DFT results

DFT-HSE06 run on Ba15SrZr4Ti12O48 (R3m) finished: calculated band gap = 4.25 eV
an estimate of Ce³⁺'s light (PBEsol ΔSCF and a learned potential's force constants) run on Na5Y4Si4O16F (I-4) finished: estimated Stokes shift of Ce³⁺ = 0.50 eV, estimated width of each of Ce³⁺'s two emission bands at 300 K = 280 meV
r2SCAN+rVV10 run on Sr5Ta4O15 (P-3m1) finished: formation energy = -3.37 eV/atom
DFT-r2SCAN run on Fe3Ni12Ge (P4/mmm), (114) facet finished: work function = 5.01 eV
DFT-r2SCAN run on Ba2AgZn3 (Fmmm), (111) surface finished: work function = 2.52 eV
DFT-PBEsol run on La3AgSn3 (C2/m) finished: bulk modulus = 65 GPa
DFT-r2SCAN run on CuGe12Si16P3 (P1), interstitial Zn finished: voltage for one added Zn atom = -0.41 V, volume that one added Zn atom takes up = 19.7 Å³, change of the cell's net moment with one Zn atom added = 0.00 μB
DFT-r2SCAN run on Ta2Mn3Ir (R-3m), (01-12) surface finished: surface energy = 2.62 J/m2
DFT-r2SCAN run on Ba3O (R-3), (10-10) facet finished: work function = 2.43 eV
the study of doping limits (r2SCAN, against HSE06's band edges) run on rh-In2O3 finished: n-type doping limit below the conduction-band bottom = -2.12 eV, p-type doping limit above the valence-band top = 0.94 eV
DFT-r2SCAN run on Sm3BiO6 (R-3) finished: elongation of the equilibrium shape = 1, flatness of the equilibrium shape = 1.01, share of the equilibrium shape on its main form of face = 21 %, mean surface energy of the equilibrium shape = 0.93 J/m², formation energy of a 5 nm particle = -2.951 eV per atom, sphericity of the equilibrium shape = 0.95
r2SCAN+U+rVV10 run on CuMg9O10 (C2/m) finished: magnetic moment = 0.00 μB/atom
DFT-r2SCAN run on Ti5Ge4 (Pnma), (111) facet finished: work function = 4.30 eV
r2SCAN+U run on SmCrGeO5 (Pbam), neutral vacancy on the O sublattice, under oxygen-rich conditions finished: formation energy = 4.61 eV
r2SCAN+U run on Nd8Cr7IrO24 (P-1) finished: shear modulus = 89 GPa, Young's modulus = 231 GPa
DFT-r2SCAN run on KCu2VSe4 (Ama2) finished: density = 4.46 g/cm³, energy above competing phases = -4 meV/atom, cohesive energy = 3.75 eV/atom